DFT results

## Sr$_2$FeI$_6$ in Fm$\bar{3}$m, No. 225
LDA results
mean atomic volume: 31.6 A^3/atom

## PtReSe$_4$ in P2/m, No. 10
optB88-vdW results
D(E) averaged from about 0.2 eV below to about 0.2 eV above E$_F$: 0.669 states/eV per atom

## Ge$_2$Sb$_2$S$_5$ in Cm, No. 8, -0.8% [001] uniaxial strain
r²SCAN results
mean atomic volume: 23.9 A^3/atom

## cubic barium titanate in Pm$\bar{3}$m, No. 221, +1.6% (001) biaxial strain, out-of-plane dimension fixed
revPBE results
strain energy E$_s$: 7.375 meV per atom
average in-plane stress (tensile positive): 5.289 GPa

## ZrNb2MoN4 in P-3m1, -2% biaxial strain in the (11-20) plane
GGA-PBEsol results
mean atomic volume: 10.5 A^3/atom

## WCo$_2$Cu in P3m1, No. 156
PW91 results
magnetization M: 0.63 μ_B/atom

## graphite (C) in P63/mmc
optB88-vdW results
compression modulus: 166 GPa
measured: bulk modulus 33.8 GPa (graphite, 298 K, X-ray compression)

## PtNiAl$_3$ in P3m1, No. 156
PET-OMat-S (machine-learned potential) results
compression modulus: 140 GPa

## SnCSi$_2$O$_8$ in C2, No. 5, biaxial ε$_∥$ = -2.25%, (001) plane
SCAN results
remark: doubtful
hole effective mass (harmonic mean over directions): 3.572 mₑ

## VNbC$_2$ in P$\bar{6}$m2, No. 187, biaxial ε$_∥$ = -1%, (0001) plane
PET-OMat-S (machine-learned potential) results
strain energy E$_s$: 1.980 meV per atom
average in-plane stress (tensile positive): -3.475 GPa

## Nb$_2$CSn MAX phase
r²SCAN results
a: 3.263 angstrom
unit-cell parameter c: 13.79 angstrom
D$_{calc}$: 8.268 g/cc
average nearest-neighbor distance: 2.396 angstrom
measured: a = 3.227, c = 13.874 Å (synchrotron powder X-ray diffraction), density 8.4 g/cm³ (theoretical density from lattice parameters)

## Sc5InN6 in C2/m
GGA-PBEsol results
hole effective mass (harmonic mean over directions): 0.390 mₑ